wüstite (FeO), -0.5% biaxial strain in the (001) plane; PW91; net magnetization 2.00 μB/atom
monoclinic ordered In0.25Sc0.75N in C2/m; DFT-PBEsol; formation enthalpy -1.50 eV/atom
K2Pb2PSb in P3m1; PW91; electron effective mass 0.27 m0
BaB6 in Pm-3m, +3% biaxial strain in the (111) plane; PET-OMat-S (machine-learned potential); atomic volume 11.7 Å³ per atom [measured: unstrained BaB6 (Pm-3m): volume = 11.11 Å³/atom (diffraction)]
Al4PAs3 in Amm2; r2SCAN+rVV10; bulk modulus B 81 GPa
trigonal Nb3 S7 Se1 W1 in P3m1, at 6 GPa; GFN1-xTB (tight binding); atomic volume 15.3 Å³ per atom
orthorhombic As1 Nb2 P3 Ta2 in Pmm2; optB86b-vdW; calculated energy band gap 0.00 eV
orthorhombic Co2 Ir1 Ni1 in Pmmm; DFT-PBE (remark: not the ground state); longest Ni–X distance (X = first-shell neighbor) 2.584 Å
AgBeP in P4/nmm; DFT-PBE (remark: without LO-TO splitting); highest phonon wavenumber at q = 0 (without LO–TO splitting) 542 cm⁻¹
orthorhombic C1 Ge2 Si2 Sn1 in Imm2, +2.4% uniaxial strain along [010]; DFT (LDA); atomic volume 18.8 Å³ per atom
tetragonal Cl1 Cu1 in I41/amd; DFT-PBEsol; wavenumber of the lowest-lying optical phonon at the Brillouin zone centre (negative if imaginary) -73.16 cm⁻¹
orthorhombic Na1 Ni1 O4 Sb1 in Imma; PBE+U; atomic volume 12.8 Å³ per atom
orthorhombic O5 Ta2 in Pbam; vdW-DF2; atomic volume 17.4 Å³ per atom [measured: O5 Ta2 (Pmmm): volume = 12.73 Å³/atom (diffraction)]
tetragonal Al1 Bi2 Ga2 N5 in I-4m2; DFT-r2SCAN; atomic volume 14.4 Å³ per atom
trigonal C1 Si7 in P3m1; DFT-PBEsol; crystal density 2.484 g/cc; ⟨dNN⟩ 2.177 Å; a 3.632 Å; cell parameter along the c axis 12.21 Å; ⟨d⟩ from the C site to its 4 NNs 2.102 Å
monoclinic C1 Ge1 Pb2 in Cm, -2% biaxial strain in the (100) plane; DFT-PBEsol; longest C–X distance (X = first-shell neighbor) 2.337 Å; ε⊥ (normal to the (100) plane) 1.694 %
O3-NaTiO2 in R-3m, on the lattice of CuTiO2; DFT (LDA); density of states N(E) averaged over approximately EF ± 0.2 eV 0.599 states/eV per atom; Fermi velocity averaged over the Fermi surface 2.511 10⁵ m/s
cuprite Cu2O; DFT-PBE (remark: without LO-TO splitting); highest phonon wavenumber at q = 0 (without LO–TO splitting) 615 cm⁻¹ [measured: highest zone-centre phonon = 605 cm⁻¹ (cuprite, single crystal, infrared reflectance with Kramers-Kronig transformation)]
InGaNAs in R3m, +2% biaxial strain in the (11-20) plane; DFT (LDA); atomic volume 18.6 Å³ per atom
AlB2P3 in P3m1; HSE06@PBE; calculated energy band gap 0.95 eV
monoclinic Al3 N8 V3 in Pm; DFT-PBEsol (remark: doubtful); electron effective mass 1.57 m0
hexagonal Ag1 Ge1 Y1 in P-62m, -2% uniaxial strain along [11-20]; PET-OMat-S (machine-learned potential); energy difference ΔE with respect to the unstrained lattice 2.750 meV/atom; uniaxial normal stress (compression negative) -2.133 GPa
tetragonal ordered Hf0.5Zr0.5C in P4/mmm; DFT-PBEsol; density of states N(E) averaged over approximately EF ± 0.2 eV 0.143 states/eV per atom; polycrystalline shear modulus in the Voigt-Reuss-Hill approximation 179.7 GPa; Young's modulus (Voigt–Reuss–Hill average) 433.3 GPa; stiffness matrix element C11 477.9 GPa; stiffness matrix element C12 151.8 GPa; stiffness matrix element C13 106.3 GPa
C54 TiSi2 in Fddd, at 12 GPa; DFT (LDA); wavenumber of the lowest-lying optical phonon at the Brillouin zone centre (negative if imaginary) 203.1 cm⁻¹
hexagonal Al2 In1 N3 in P63mc, +2.25% shear strain between [1-100] and [0001]; DFT-PBEsol; ⟨dNN⟩ 1.923 Å; shortest bond length from N to its first coordination sphere 1.870 Å; longest N–X distance (X = first-shell neighbor) 2.184 Å
monoclinic K1 Mn1 S2 in C2/c; DFT-PBE; atomic volume 24.9 Å³ per atom
cubic perovskite CaSnO3, on the lattice of PbSnO3; r2SCAN0; calculated energy band gap 4.26 eV [measured: unstrained CaSnO3 (orthorhombic perovskite, Pnma): band gap = 4.4 eV]
rhombohedral C5 Ta3 Zr2 in R-3m, -1.2% biaxial strain in the (0001) plane; MACE-MPA-0 (machine-learned potential); energy difference ΔE with respect to the unstrained lattice 6.870 meV/atom; mean in-plane stress σ∥ (positive = tensile) -7.806 GPa
CuPt-ordered In0.5Ga0.5As, +1% biaxial strain in the (0001) plane; DFT-PBE; ε⊥ (normal to the (0001) plane) -0.486 %
monoclinic C2 Ge4 Si5 Sn1 in Cm; DFT-r2SCAN; formation enthalpy 0.22 eV/atom
monoclinic Ni1 Sb1 Se4 in P2/m; DFT-PBEsol; average distance from the Se site to its first coordination shell 2.438 Å
MnZr2Al in Fm-3m; PET-OMat-S (machine-learned potential); wavenumber of the lowest-lying optical phonon at the Brillouin zone centre (negative if imaginary) 84.44 cm⁻¹